Computed values

Crystal, Space group, Case, expt., Functional, Remark, Result
SnSi3CGe3, "P3m1, No. 156", -, -, r²SCAN, -, unit-cell parameter a 3.812 Å; lattice parameter c 12.65 Å; crystallographic density Dx 4.516 g/cc; ⟨dNN⟩ 2.242 Å
ordered Ga0.25Al0.75N, "P3m1, No. 156", uniaxial strain ∥ [0001]: -0.75%, -, r²SCAN, -, unit-cell parameter a 3.130 Å; lattice parameter c 9.998 Å; crystallographic density Dx 4.047 g/cc; ⟨dNN⟩ 1.894 Å; shortest bond length from Al to its first coordination sphere 1.889 Å; longest center-to-vertex distance in the Al coordination polyhedron 1.896 Å
Hf2Mo, "Cmcm, No. 63", uniaxial strain ∥ [010]: +2%, -, r²SCAN, -, unit-cell parameter a 3.360 Å; unit-cell parameter b 14.51 Å; lattice parameter c 4.896 Å; crystallographic density Dx 12.61 g/cc; ⟨dNN⟩ 2.743 Å; shortest bond length from Mo to its first coordination sphere 2.720 Å
TeO3, R-3c, +2% uniaxial strain along [0001], "unstrained TeO3 (R-3c): a = 4.9, c = 13.02 Å (powder X-ray diffraction), density 5.07 g/cm³", r²SCAN, -, unit-cell parameter a 4.903 Å; lattice parameter c 13.34 Å; crystallographic density Dx 6.300 g/cc; ⟨dNN⟩ 1.922 Å; shortest bond length from Te to its first coordination sphere 1.922 Å; longest center-to-vertex distance in the Te coordination polyhedron 1.922 Å
CsZnI3, "Cmc21, No. 36", -, -, HSE06, -, unit-cell parameter a 8.494 Å; unit-cell parameter b 16.53 Å; lattice parameter c 7.034 Å; crystallographic density Dx 3.895 g/cc; ⟨dNN⟩ 2.877 Å; average distance between Cs and its 11 nearest neighbours 4.372 Å
ZnV2O6, "Amm2, No. 38", +2% isotropic strain within the (001) plane, "unstrained ZnV2O6 (C2): density 4.38 g/cm³ (single crystal, X-ray density)", r²SCAN, -, unit-cell parameter a 5.247 Å; unit-cell parameter b 5.487 Å; lattice parameter c 9.451 Å; crystallographic density Dx 3.213 g/cc; ⟨dNN⟩ 1.749 Å; shortest bond length from V to its first coordination sphere 1.567 Å
Pb4CdSnTe6, "P-3m1, No. 164", -, -, HSE06, -, unit-cell parameter a 4.537 Å; lattice parameter c 22.21 Å; crystallographic density Dx 7.656 g/cc; ⟨dNN⟩ 3.185 Å
InO, "I4/mmm, No. 139", -1% isotropic strain within the (001) plane, -, r²SCAN, -, unit-cell parameter a 3.884 Å; lattice parameter c 9.577 Å; crystallographic density Dx 6.015 g/cc; ⟨dNN⟩ 2.189 Å; shortest bond length from O to its first coordination sphere 2.189 Å; longest center-to-vertex distance in the O coordination polyhedron 2.189 Å
ScSbO4, "Cmmm, No. 65", -1% isotropic strain within the (010) plane, -, r²SCAN, -, unit-cell parameter a 6.545 Å; unit-cell parameter b 6.913 Å; lattice parameter c 3.107 Å; crystallographic density Dx 5.450 g/cc; ⟨dNN⟩ 1.982 Å; shortest bond length from O to its first coordination sphere 1.932 Å
ordered Sn0.3Si0.7, "I-4m2, No. 119", uniaxial strain ∥ [110]: +3%, -, r²SCAN, -, unit-cell parameter a 4.104 Å; lattice parameter c 28.92 Å; crystallographic density Dx 3.771 g/cc; ⟨dNN⟩ 2.483 Å; shortest bond length from Sn to its first coordination sphere 2.571 Å; longest center-to-vertex distance in the Sn coordination polyhedron 2.746 Å
alpha-MoTe2, -, uniaxial strain ∥ [1-100]: -1.5%, "unstrained MoTe2 (2H, P63/mmc): a = 3.519, c = 13.964 Å (slightly Te-deficient, MoTe2-x with x 0.01-0.1); unstrained MoTe2 (hexagonal, P63/mmc): density 7.7 g/cm³ (298 K)", r²SCAN+rVV10, -, unit-cell parameter a 3.506 Å; lattice parameter c 14.22 Å; crystallographic density Dx 7.632 g/cc; ⟨dNN⟩ 2.709 Å; shortest bond length from Te to its first coordination sphere 2.709 Å; longest center-to-vertex distance in the Te coordination polyhedron 2.721 Å
rock-salt SrO, Fm-3m, -, "a = 5.144 Å (rock-salt), density 5.1 g/cm³ (cubic, 298 K)", r²SCAN, -, unit-cell parameter a 5.160 Å; crystallographic density Dx 5.010 g/cc; ⟨dNN⟩ 2.580 Å; average distance between Sr and its 6 nearest neighbours 2.580 Å
KMg4Sb3, R-3m, +1% biaxial strain in the (0001) plane, -, HSE06, -, unit-cell parameter a 4.775 Å; lattice parameter c 37.70 Å; crystallographic density Dx 3.357 g/cc; ⟨dNN⟩ 2.908 Å; shortest bond length from Mg to its first coordination sphere 2.740 Å; longest center-to-vertex distance in the Mg coordination polyhedron 2.993 Å
ScAgS2, "C2, No. 5", -, -, r²SCAN, -, unit-cell parameter a 6.462 Å; unit-cell parameter b 3.795 Å; lattice parameter c 6.532 Å; crystallographic density Dx 4.542 g/cc; ⟨dNN⟩ 2.588 Å; lattice parameter β (conventional cell) 97.99 degrees
ordered Cd0.2Zn0.8Se0.8Te0.2, "Imm2, No. 44", pressure: 2 GPa, -, HSE06, -, unit-cell parameter a 4.093 Å; unit-cell parameter b 4.112 Å; lattice parameter c 29.15 Å; crystallographic density Dx 5.533 g/cc; ⟨dNN⟩ 2.489 Å; shortest bond length from Se to its first coordination sphere 2.457 Å
Sn3GeSi6, R3m, -, -, r²SCAN, -, unit-cell parameter a 4.102 Å; lattice parameter c 50.49 Å; crystallographic density Dx 4.044 g/cc; ⟨dNN⟩ 2.453 Å; shortest bond length from Ge to its first coordination sphere 2.382 Å; longest center-to-vertex distance in the Ge coordination polyhedron 2.568 Å
BaS3, "Aea2, No. 41", uniaxial strain ∥ [010]: +1.2%, "unstrained BaS3 (P-421m): density 3.94 g/cm³ (single crystal, X-ray density, X-ray diffraction)", r²SCAN, -, unit-cell parameter a 7.004 Å; unit-cell parameter b 8.733 Å; lattice parameter c 7.492 Å; crystallographic density Dx 3.384 g/cc; ⟨dNN⟩ 2.343 Å; shortest bond length from Ba to its first coordination sphere 3.137 Å
Ti4NbC4, I4/m, -, -, r²SCAN, -, unit-cell parameter a 6.932 Å; lattice parameter c 4.302 Å; crystallographic density Dx 5.340 g/cc; ⟨dNN⟩ 2.077 Å
Co4Ge, I4/m, -, -, r²SCAN, -, unit-cell parameter a 5.607 Å; lattice parameter c 3.625 Å; crystallographic density Dx 8.986 g/cc; ⟨dNN⟩ 2.461 Å; average distance between Ge and its 12 nearest neighbours 2.535 Å
In3AlN3Sb, "Cm, No. 8", -, -, r²SCAN, -, unit-cell parameter a 7.640 Å; unit-cell parameter b 7.440 Å; lattice parameter c 6.117 Å; crystallographic density Dx 6.280 g/cc; ⟨dNN⟩ 2.105 Å; lattice parameter β (conventional cell) 125.5 degrees
fcc Ca, -, -, "a = 5.56 Å (fcc, X-ray diffraction), density 1.55 g/cm³ (fc cubic, 293 K)", r²SCAN, -, unit-cell parameter a 5.567 Å; crystallographic density Dx 1.543 g/cc; ⟨dNN⟩ 3.936 Å; shortest bond length from Ca to its first coordination sphere 3.936 Å; longest center-to-vertex distance in the Ca coordination polyhedron 3.936 Å
Al4BSb5, "Imm2, No. 44", -, -, r²SCAN, -, unit-cell parameter a 4.217 Å; unit-cell parameter b 21.26 Å; lattice parameter c 6.023 Å; crystallographic density Dx 4.474 g/cc; ⟨dNN⟩ 2.524 Å
Al2Cu, "Pmmm, No. 47", -, -, r²SCAN, doubtful, unit-cell parameter a 2.657 Å; unit-cell parameter b 3.628 Å; lattice parameter c 8.871 Å; ⟨dNN⟩ 2.644 Å
Tl2ZrF6, "P-3m1, No. 164", pressure: 2.5 GPa, -, r²SCAN, -, unit-cell parameter a 6.004 Å; lattice parameter c 4.667 Å; crystallographic density Dx 6.998 g/cc; ⟨dNN⟩ 2.175 Å; shortest bond length from F to its first coordination sphere 2.012 Å; longest center-to-vertex distance in the F coordination polyhedron 2.012 Å